DFT results

With r²SCAN+D3(BJ), we obtain for Na2CdSiSe4 (I-4) a V/N of 27 Å³ per atom. With rigid-ion Morse (force field), we obtain for BaCaO6Ti2 (R3) a V/N of 14 Å³ per atom. With PBE0+SOC, we obtain for AlAu2GaSe4 (I-42m) a V/N of 24 Å³ per atom. Calculations on Ti2TaGeSi5 (C2) with DFT (LDA) yield a V/N of 14 Å³ per atom. Calculations on NiPdPt2 (P4/mmm) with DFT-PBEsol yield a V/N of 14 Å³ per atom. Calculations on Pd2Rb4S3Se (Cm) with DFT-PBEsol yield a V/N of 26 Å³ per atom. Calculations on Al2GaN4Sc (P3m1) with PET-OMat-S (machine-learned potential) yield a V/N of 12 Å³ per atom. Calculations on GeS6WZr (P3m1) with r²SCAN+rVV10 yield a V/N of 20 Å³ per atom. Calculations on BaCdMgPd (R3m) with r²SCAN+SOC yield a V/N of 28 Å³ per atom. When Bi2ILaO4 (P4/mmm) is measured, the volume is 19.32 Å³/atom (diffraction). With DFT-PBEsol, we obtain for Bi2ILaO4 (P4/mmm) a V/N of 19 Å³ per atom. Measurements on PtSn (P63/mmc) find a volume of 19.81 Å³/atom (diffraction). Calculations on NiAs-type PtSn (P63/mmc) with DFT-r2SCAN yield a V/N of 20 Å³ per atom. With PET-OMat-S (machine-learned potential), we obtain for InRb2Te2Tl (Pm) a V/N of 44 Å³ per atom. When unstrained GdScO3 (Pnma) is measured, the volume is 12.47 Å³/atom (diffraction). Calculations on GdScO3 (Pnma) (+1% uniaxial strain along [100]) with DFT-r2SCAN yield a V/N of 13 Å³ per atom. With DFT (LDA), we obtain for GeLuZr (P4/nmm) a V/N of 21 Å³ per atom. Calculations on Br3InSn (C2/m) with DFT-r2SCAN yield a V/N of 36 Å³ per atom. Measurements on SnTe (Fm-3m) find a volume of 31.11 Å³/atom (diffraction). Calculations on α-tin monotelluride with DFT-HSE06 yield a V/N of 32 Å³ per atom. With DFT-r2SCAN, we obtain for LiIBr2 (P63/mmc) a V/N of 32 Å³ per atom. With DFT-r2SCAN, we obtain for GeSi2Sn2 (R-3m) a V/N of 26 Å³ per atom. Calculations on Ta4NiCo (I422) with EAM (force field) yield a V/N of 16 Å³ per atom. Calculations on AsNa3Sb2Sr3 (P-62m) with DFT-PBEsol yield a V/N of 30 Å³ per atom. Calculations on LaCo3Al2 (P6/mmm) with DFT-HSE06 (remark: doubtful) yield a V/N of 17 Å³ per atom. Calculations on B3N4Sc (Pm) with DFT-PBEsol yield a V/N of 8 Å³ per atom. Calculations on Br4Cu2LiRb (I222) with vdW-DF-C09 yield a V/N of 27 Å³ per atom. Calculations on As2BeIn2P2Sn (C2) (external pressure of 3 GPa) with HISS+SOC yield a V/N of 23 Å³ per atom. Calculations on LiRhS2 (P-3m1) with DFT-PBEsol yield a V/N of 15 Å³ per atom. With DFT-r2SCAN, we obtain for MgTiGa2 (P4/mmm) (+1.6% uniaxial strain along [001]) a V/N of 16 Å³ per atom. Calculations on Al4AsN3 (Pmm2) with DFT-PBEsol yield a V/N of 13 Å³ per atom. Measurements on SeZr2 (Pnnm) find a volume of 19.91 Å³/atom (diffraction). Calculations on SeZr2 (P63/mmc) with DFT-PBEsol yield a V/N of 21 Å³ per atom. With GFN1-xTB (tight binding), we obtain for Ga3InN4 (Pmm2) a V/N of 14 Å³ per atom. As measured, NbSi2 (P6222) has a volume of 14.60 Å³/atom (diffraction). Calculations on niobium disilicide (Cmcm) with DFT-PBEsol yield a V/N of 15 Å³ per atom. With DFT-r2SCAN, we obtain for Ca5Se4Te (Immm) (external pressure of 0.5 GPa) a V/N of 27 Å³ per atom. With DFT-HSE06, we obtain for AlV2 (I4/mmm) a V/N of 14 Å³ per atom.